rhombohedral ordered Ga<sub>0.5</sub>Al<sub>0.5</sub>Sb in R3m, #160 by HSE06@PBE -> calculated band gap 0.89 eV
Mg3ZnSn2O8 in R-3m, Ge substituting for Sn, 1 in 4 by HSE06@PBE -> calculated widest gap near the Fermi level 3.375 eV, calculated gap between filled and empty levels 3.375 eV
α-SnO in P4/nmm, sheet, 3 layers by RPBE+D3 -> ionization potential 4.18 eV [measured: SnO (P4/nmm): ionisation energy = 4.65 eV (film, p-type, measured in air, photoelectron spectroscopy in air)]
t-hafnium oxide, (1 0 0) surface plane, 5.3 Å slab by PBE0@PBE -> ionization potential 6.18 eV
tetragonal Co<sub>2</sub>MoVSi<sub>2</sub> in P-4m2, #115 by WC (remark: doubtful) -> density of states within about 0.4 eV of the Fermi level 0.728 states/eV per atom
α-ZrSi in Pnma, (100) surface, 7.0 Å film by DFT-PBEsol -> work function 2.38 eV
monoclinic ordered GeS<sub>0.5</sub>Te<sub>0.5</sub> in Cm, #8, (0 1 0) surface plane, 4.0 Å slab by DFT-PBE -> electron affinity 3.95 eV
orthorhombic Al<sub>2</sub>VSc in Pmmm, #47, (1 1 0) surface plane, 6.9 Å slab by RPBE -> work function 3.76 eV
monoclinic Al<sub>2</sub>ZrHf<sub>5</sub>N<sub>2</sub> in Cm, #8 by DFT-PBEsol -> formation energy -1.06 eV/atom
scheelite-type SrMoO4 in I41/a by SevenNet-l3i5 (machine-learned potential) -> volume 15.3 Å³/atom [measured: volume = 14.71 Å³/atom (diffraction)]
ilmenite-type magnesium metagermanate in R-3, #148, neutral vacant Mg site (Vac<sub>Mg</sub>), vs. pure elements, 40 atoms/cell by PW91 (remark: doubtful: it includes the strain energy of another functional's geometry) -> formation energy 8.91 eV
CuAu-ordered GaAlAs2 in P-4m2, neutral As vacancy, 64-atom cell, from the pure elements by PET-OMat-S (machine-learned potential) -> formation energy 3.33 eV
trigonal magnesium silicon nitride (MgSiN<sub>2</sub>) in P3m1, #156 by DFT-PBEsol -> volume 10.9 Å³/atom
orthorhombic ScLa<sub>3</sub> in Imm2, #44, Hf-on-Sc substitution (Hf<sub>Sc</sub>), Hf doping level: 20% by vdW-DF-cx -> density of states within about 0.4 eV of the Fermi level 1.650 states/eV per atom
A15 Nb3Sn in Pm-3n, neutral Sn vacancy, 32-atom cell by DFT-PBEsol (remark: doubtful: the average over energy may be far from the value at the Fermi level itself, and can even change the other way) -> density of states within about 0.4 eV of the Fermi level 1.219 states/eV per atom
trigonal FeMnTe<sub>2</sub> in P-3m1, #164, (10-10) surface plane, 14.1 Å slab by AM05 -> density of states within about 0.2 eV of the Fermi level 0.799 states/eV per atom, spin polarisation near the Fermi level -16.53 %, largest spin moment on one atom 3.646 μB
tungsten disulfide (WS<sub>2</sub>), vanadium-on-W substitution in a sheet, with 25% vanadium and +0.5% equibiaxial strain in the sheet plane by DFT-PBEsol -> height between the outermost atoms 3.114 Å, mean distance from the doped site to its 6 nearest neighbours 2.348 Å, change in area per atom 0.000 %
rhombohedral Cu<sub>3</sub>InO<sub>2</sub> in R-3m, #166, (0001) surface plane, 6.5 Å slab by DFT-PBEsol -> ionization potential 4.76 eV
orthorhombic Bi<sub>3</sub>Al<sub>4</sub>W<sub>4</sub>Sb in Imm2, #44 by PET-OMat-S (machine-learned potential) -> volume 18.6 Å³/atom
monoclinic zirconia, (0 1 0) surface plane, 5.2 Å slab by MACE-MPA-0 (machine-learned potential) (remark: doubtful: the cell's symmetry or starting geometry may have kept it from a lower structure) -> surface energy 2.11 J/m2 [measured: ZrO2 (monoclinic, P21/c): mean surface energy = 1.9 J/m² (surface enthalpy, derived from experimental data)]
tetragonal gallium phosphate (GaPO<sub>4</sub>) in I-4, #82 by DFT-PBEsol -> calculated band gap 4.80 eV [measured: GaPO4 (P3121): band gap = 7.1 eV]
trigonal iron(III) iodide (FeI<sub>3</sub>) in P-31m, #162 by rev-vdW-DF2 -> lattice constant a 6.810 Å, lattice constant c 6.233 Å
trigonal AlScInN<sub>3</sub> in P3m1, #156 by DFT-r2SCAN -> lattice constant a 3.129 Å, lattice constant c 7.645 Å
iron (Fe), (001) surface slab, approx. thickness 9 Å, Co instead of the outermost Fe by LDA (VWN) -> density of states within about 0.2 eV of the Fermi level 1.544 states/eV per atom, spin polarisation near the Fermi level -62.28 %, largest spin moment on one atom 2.447 μB
tetragonal Cr<sub>2</sub>BaAs<sub>2</sub> in I4/mmm, #139, (1 0 1) surface plane, 3.8 Å slab by DFT-PBEsol (remark: not the ground state) -> work function 3.95 eV
tetragonal ordered AlP<sub>0.2</sub>As<sub>0.8</sub> in I-4m2, #119 by MS2 -> calculated smallest direct gap 1.913 eV
hexagonal Mo<sub>3</sub>WSe<sub>4</sub>Te<sub>4</sub> in P-6m2, #187, Bi-on-Se substitution (Bi<sub>Se</sub>) (site 2 of 2), Bi doping level: 8.33% by rev-vdW-DF2 (remark: doubtful) -> net spin moment of the cell 0.254 μB, largest spin moment on one atom 0.036 μB
boron nitride (BN), C-on-N substitution (C<sub>N</sub>) in a sheet, C doping level: 6.25% by HSE06@PBE -> calculated widest gap near the Fermi level 3.575 eV, calculated gap between filled and empty levels 2.016 eV, net spin moment of the cell 1 μB, largest spin moment on one atom 0.188 μB
trigonal In<sub>3</sub>Ni<sub>2</sub> in P-3m1, #164, (0001) surface plane, 5.4 Å slab by DFT-PBE -> density of states within about 0.2 eV of the Fermi level 0.712 states/eV per atom
monoclinic silicon (Si) in C2/m, #12, substitutional As dopant (As<sub>Si</sub>) (site 2 of 4), 1 in every 32 substituted by DFT-r2SCAN -> lattice constant a 13.78 Å, lattice constant b 3.902 Å, lattice constant c 6.294 Å, mean distance from the doped site to its 4 nearest neighbours 2.468 Å, change in volume per atom 0.314 %
rhombohedral ordered Sn<sub>0.125</sub>Ge<sub>0.125</sub>Si<sub>0.75</sub> in R3m, #160, neutral vacant Sn site (Vac<sub>Sn</sub>), supercell size: 32 atoms by DFT-r2SCAN (remark: doubtful: the moment doesn't fit the electron count, so bands are partly filled on this k-mesh) -> net spin moment of the cell 1.407 μB, largest spin moment on one atom 0.162 μB
ZrSSe, 2D sheet by DFT-PBE -> electron affinity 5.11 eV